TaOI2 (C2/m): theory against experiment

Volume
- calculated, r²SCAN+D4: 27.39 Å³/atom
- calculated, MACE-MPA-0+D3(BJ) (machine-learned potential): 26.94 Å³/atom
- calculated, r²SCAN+D3(BJ): 27 Å³/atom
- calculated, rVV10: 27.43 Å³/atom
- calculated, rev-vdW-DF2: 26.99 Å³/atom
- calculated, HSE06+D3: 25.58 Å³/atom
- calculated, optB86b-vdW: 26.93 Å³/atom
- calculated, DFT-PBE: 31.44 Å³/atom
- calculated, PET-MAD-S 1.6+D3(BJ) (machine-learned potential): 26.64 Å³/atom
- calculated, r²SCAN+rVV10: 26.85 Å³/atom
- expt.: 26.61 Å³/atom (293 K, diffraction)